Calculated properties

| crystal | space group | method | volume [Å³ per atom] | measured |
|---|---|---|---|---|
| As24Sb7Te48V | Cm | r²SCAN+rVV10 | 31.0 | - |
| Ba15Hf16O48Pb | Cm | DFT-PBEsol | 14.3 | - |
| CuIn3P2Te2 | Fmm2 | DFT (r2SCAN) | 27.9 | - |
| Bi24Sb7Te48Ti | Cm | r²SCAN+rVV10 | 35.6 | - |
| BaO4Tm2 | Cmcm | DFT (r2SCAN) | 15.1 | - |
| BGa24In7N32 | P-43m | r²SCANh | 11.9 | - |
| AsRhSr | P213 | DFT (r2SCAN) | 23.2 | - |
| Ge3P4 | P-43m | DFT (r2SCAN) | 20.4 | - |
| NaTl-type InLi | - | DFT-PBEsol | 19.5 | volume = 19.53 Å³/atom (diffraction) |
| Cu8Sn3GeS12 | P1 | B3LYP | 21.1 | - |
| Ca5Zn6 | Cmmm | DFT (r2SCAN) | 24.9 | - |
| CuNd4Te3 | Cmmm | DFT (r2SCAN) | 30.9 | - |
| selenium(IV) oxide (SeO2) | P42/mbc | HSE06+D3 | 14.4 | volume = 14.75 Å³/atom (286 K, diffraction) |
| Cd3Mg2Se5 | I-4m2 | hybrid DFT (HSE06) | 27.9 | - |
| InNi2Pr2 | P4/mbm | DFT (r2SCAN) | 22.0 | - |
| N3Y2Zr2 | R-3m | DFT (r2SCAN) | 15.3 | - |
| HfSSe2 | P21/m | r²SCAN+D4 | 22.6 | - |
| RhV | Cmmm | DFT (r2SCAN) | 13.4 | RhV (P4/mmm): volume = 13.58 Å³/atom (diffraction) |
| Co17Y2 | R-3m | DFT (r2SCAN) | 12.6 | - |
| Ca2Al3Si | R-3m | DFT (r2SCAN) | 20.2 | - |
| Al4C4Ge | P63mc | r²SCAN+rVV10 | 11.5 | - |
| CoHfNi | Imma | DFT (r2SCAN) | 13.5 | - |
| Al2PSb | P-4m2 | hybrid DFT (HSE06) | 24.6 | - |
| Cd3HgS4 | I-42m | r²SCAN+rVV10 | 25.2 | - |
| Al2GeMgN4 | Pmn21 | hybrid DFT (HSE06) | 11.0 | - |
| B2C2Mo3Ta | Amm2 | DFT (r2SCAN) | 10.5 | - |
| Au2Tb2Zn15 | R-3m | DFT (r2SCAN) | 15.9 | - |
| ScZr3 | P63/mmc | r²SCAN+rVV10 | 23.3 | - |
| Cu2PbS4Si | P3221 | r²SCAN+rVV10 | 19.7 | - |
| AlFe4Si3 | R3 | DFT (r2SCAN) | 11.4 | - |
| Ge2Mn13 | P-1 | DFT-PBEsol | 10.9 | - |
| LaN48Sc15W16 | R3 | r²SCANh | 11.6 | - |